Within vdW-DF3-opt2, orthorhombic TiCoSi (space group Pnma) is found to have a density of states within about 0.4 eV of the Fermi level of 0.762 states/eV per atom.
33R-carborundum (space group R3m) (+2.4% (10-10) biaxial strain, out-of-plane dimension fixed) was studied in PET-OMAD-S (machine-learned potential), where its energy relative to the unstrained cell equals 19.61 meV/atom and its mean in-plane stress, positive in tension equals 12.04 GPa.
tetragonal Sr2FeTaO6 (space group P4/mmm) was studied in LDA (VWN), where its calculated band gap equals 0.00 eV. Experimentally, Sr2FeTaO6 (alloy, Pnma) has a band gap of 2.08 eV (nanostructure, diffuse reflectance).
Within evGW@r²SCAN, tetragonal Ge2Sn3ZnO6 (space group P4mm) is found to have a calculated band gap of 1.40 eV.
Within r2SCAN, CoPd2NiSi4 (space group Pm) is found to have a lattice constant a of 7.984 Å, a lattice constant b of 3.325 Å, a lattice constant c of 8.023 Å, a density of 6.936 g/cm³, a mean distance to the nearest neighbour of 2.322 Å and a β of the conventional cell of 95.41 °.
Within PBEsol, tetragonal Mn2Fe3Al (space group P4/mmm) is found to have a magnetic moment of 0.84 μB per atom.
CuSiO3 (space group R3c) was studied in mBEEF, where its volume equals 8.4 Å³ per atom. Measurements on CuSiO3 (R-3) find a volume of 15.50 Å³/atom (diffraction).
Within PBEsol, rhombohedral Cd3Zn2Se3Te2 (space group R3m) is found to have a density of states within about 0.2 eV of the Fermi level of 0.288 states/eV per atom.
Within PET-OMat-S+D3(BJ) (machine-learned potential), SiCl4 (space group I-43m) is found to have a bulk modulus of 4 GPa.
Within PBEsol, Sr2CdSeO6 (space group Fm-3m) (remark: doubtful) is found to have a hole mass (harmonic mean over directions) of 1.191 m_e.
alpha-gallium sesquioxide (+2.4% isotropic strain within the (10-10) plane) was studied in MACE-MPA-0 (machine-learned potential), where its volume equals 10.3 Å³ per atom. Experimentally, unstrained Ga2O3 (C2/m) has a volume of 10.44 Å³/atom (273 K, diffraction).
Within rev-vdW-DF2, monoclinic SnGeSSe3 (space group P21/m) (+3% isotropic strain within the (100) plane) (remark: doubtful: it relaxed to a cell whose proportions differ from the given one's by over 8%) is found to have a volume of 24.1 Å³ per atom.
Within SevenNet-0 (machine-learned potential), cubic Zn3CuS4 (space group P-43m) ([111] axis strained uniaxially by +3%) is found to have a volume of 20.0 Å³ per atom.
tetragonal ScSb2 (space group P4/nmm) was studied in HSE06, where its bulk modulus equals 73 GPa.
Within PBEsol, tetragonal CoPtPdSi3 (space group P4mm) (at 5 GPa) is found to have a density of states within about 0.2 eV of the Fermi level of 0.503 states/eV per atom.
tetragonal NbVF6 (space group I4/mmm) (-1% isotropic strain within the (110) plane) was studied in HSE06, where its magnetic moment equals 0.00 μB per atom.